Simulation summary

Q: What does HSE06@PBE give for the (010) surface of Al5InP3As3 (space group Cm) (12.0 Å film)?
A: The calculated band gap is 1.71 eV.

Q: What does DFT-PBE give for Y2ScNbO7 (space group Cm)?
A: The calculated band gap is 4.20 eV.

Task: estimate the PBE+D3(BJ) result for GaInSe$_3$ (space group R3m).
Answer: calculated band gap 0.33 eV

Q: What does DFT-PBE give for a film, in (010) orientation, of MoTa (slab thickness ca. 9 Å, Miller indices {110} in the underlying cubic lattice, Nb substitution at the outermost Ta positions)?
A: The calculated band gap is 0.00 eV.

Task: estimate the HSE06@PBE result for the (11-20) surface of AlBN2 (space group P3m1) (5.7 Å film).
Answer: calculated band gap 3.53 eV

Task: estimate the DFT-PBE result for Al$_8$NbTi$_2$ (space group Cm).
Answer: calculated band gap 0.00 eV

In experiments on In0.5Al0.5N (alloy, wurtzite, P63mc), the optical gap is 2.56 eV (film, sputtered on sapphire, degenerate n-type 10^20-10^21 cm-3, Burstein-Moss shifted).
Task: estimate the PBE+D3(BJ) result for a (100)-oriented surface of ordered In$_{0.5}$Al$_{0.5}$N (space group Pna2$_1$) (t$_{film}$ = 5.8 Å).
Answer: calculated band gap 1.31 eV

Task: estimate the AM05 result for a (11$\bar{2}$0)-oriented surface of CLaLi$_3$Se (space group P3m1) (t$_{film}$ = 8.1 Å).
Answer: calculated band gap 1.37 eV

Q: What does DFT (r2SCAN) give for a (001)-oriented surface of HfGa2-type Al$_2$Ti (t$_{film}$ = 6.0 Å)?
A: The calculated band gap is 0.00 eV.

Task: estimate the hybrid DFT (HSE06) result for CO$_4$Si (space group P321).
Answer: calculated band gap 7.66 eV

Q: What does DFT (LDA) give for AuBi$_2$PdSn$_6$ (space group P2)?
A: The calculated band gap is 0.00 eV.

Q: What does HSE06@PBE give for Cd$_2$Mg$_2$S$_3$Se$_2$Zn (space group P1)?
A: The calculated band gap is 2.43 eV.

Task: estimate the DFT-PBEsol result for a two-dimensional crystal of ordered GaSe$_{0.125}$S$_{0.875}$.
Answer: calculated band gap 2.43 eV

Q: What does rev-vdW-DF2 give for a two-dimensional crystal of BiSbSnTe$_4$ (space group R3m) (2 layers thick)?
A: The calculated band gap is 0.43 eV.

Experiment gives bulk NaAlSi (P4/nmm) a band gap of 0 eV (a metal, no gap).
Q: What does DFT (r2SCAN) give for the (100) surface of NaAlSi (space group P4/nmm) (10.2 Å film)?
A: The calculated band gap is 0.00 eV.

Q: What does DFT-PBE give for the (110) surface of Nb2WCrN2 (space group P4mm) (8.7 Å film) (remark: doubtful)?
A: The calculated band gap is 0.00 eV.

Task: estimate the DFT (LDA) result for the (0001) surface of Rh3Al (space group P63/mmc) (8.6 Å film).
Answer: calculated band gap 0.00 eV

Task: estimate the PW91 result for anti-CdI2-type Ti2O (space group P-3m1).
Answer: calculated band gap 0.00 eV

Task: estimate the HSE06@PBE result for a (100)-oriented surface of tetragonal zirconium oxide sulfide (space group P4/nmm) (t$_{film}$ = 9.0 Å).
Answer: calculated band gap 2.68 eV

Q: What does DFT-PBEsol give for a (100)-oriented surface of BaPb (space group Cmcm) (t$_{film}$ = 7.9 Å)?
A: The calculated band gap is 0.00 eV.

Task: estimate the DFT-PBE result for a (100)-oriented surface of AgIn$_4$Ni (space group I422) (t$_{film}$ = 6.8 Å).
Answer: calculated band gap 0.00 eV

Q: What does PBE+D3(BJ) give for a (11$\bar{2}$0)-oriented surface of Al$_2$NP (space group R3m) (t$_{film}$ = 3.4 Å)?
A: The calculated band gap is 2.72 eV.

Q: What does DFT-PBEsol give for Sc6MgCdC2 (space group Fm-3m)?
A: The calculated band gap is 0.00 eV.

Experimentally, bulk LiF (NaCl structure, Fm-3m) has a band gap of 13.6 eV.
Q: What does DFT-PBE give for a (001)-oriented surface of lithium fluoride (space group Fm$\bar{3}$m) (t$_{film}$ = 9.8 Å)?
A: The calculated band gap is 6.89 eV.